Simulation summary

A sheet of AgBiCl4 (+1% uniaxial strain along a shortest lattice vector) was studied in HSE06@PBE, where its ionization potential equals 7.4 eV.
HgAg3 in Pm-3m was studied in DFT-PBE, where its atomic volume equals 19 Å³/atom.
Within DFT-PBEsol, InAlSb2 in P3m1 (-0.5% biaxial strain in the (0001) plane) is found to have a computed band-gap energy of 0.4 eV.
Measurements on CdTe (F-43m) find a volume of 34.01 Å³/atom (diffraction). CdTe (cadmium telluride) was studied in DFT-PBE, where its atomic volume equals 36 Å³/atom.
magnesium scandium tin oxide (MgSc2SnO6) in Imm2, No. 44 was studied in DFT-r2SCAN, where its CBM effective mass equals 0.44 m₀.
Within r2SCAN+D4, cadmium zinc selenide (Cd3ZnSe4) in P21, No. 4 (remark: doubtful: it includes the strain energy of another functional's geometry) is found to have a ΔH_f of -0.8 eV/atom.
NaLaRu2O6 in I-42m (+0.8% biaxial strain in the (001) plane) was studied in DFT-PBE, where its lattice strain Δd/d_0 of the (001) planes equals -0.540 %.
Experiment gives TiO2 (anatase, I41/amd) a refractive index of 2.55 (powder). Experiment gives TiO2 (rutile, P42/mnm) an electronic permittivity of 7 and a size of the birefringence of 0.287 (mean value). Within DFT-r2SCAN, TiO2 (titanium dioxide) in P42/nmc, No. 137 is found to have a minimum optical phonon frequency ω_min at the Γ point (imaginary modes negative) of -71.55 1/cm, an average electronic part of the relative permittivity of 7.086, a static refractive index n(0) averaged over directions of 2.662 and a birefringence (n_e − n_o) of -0.424.
W2S3Se in P-3m1 was studied in GFN1-xTB (tight binding) (remark: doubtful: it relaxed to a cell whose proportions differ from the given one's by over 8%), where its atomic volume equals 17 Å³/atom.
Within DFT-PBEsol, copper cobalt titanium oxide (CuCoTiO4) in Imma, No. 74 is found to have an a of 5.800 angstrom, a unit-cell parameter b of 5.915 angstrom, a cell parameter along the c axis of 8.040 angstrom, a mass density of 5.643 g cm⁻³, an average distance from each atom to its closest neighbor of 1.940 angstrom and a minimum distance from Ti to its nearest neighbors of 1.969 angstrom.
In experiments on GaAlO3 (alloy, R-3c), the band gap is 6.45 eV (film, XPS energy-loss onset). Within DFT-PBEsol, GaAlO3 in R3c (+2.4% biaxial strain in the (0001) plane) is found to have a computed min. direct gap of 3.468 eV.
In experiments on BAs (cubic, F-43m), the Young's modulus is 388 GPa (single crystal). In experiments on BAs (zincblende, F-43m), the shear modulus is 128 GPa (single crystal, averaged). BAs in P63/mmc was studied in rev-vdW-DF2 (remark: doubtful), where its modulus of rigidity (Hill average) equals 39.72 GPa, its Young's modulus (Voigt–Reuss–Hill average) equals 97.70 GPa, its elastic modulus C11 equals 336.3 GPa, its elastic modulus C12 equals 96.22 GPa, its elastic modulus C13 equals -0.31 GPa and its elastic modulus C33 equals 24.34 GPa.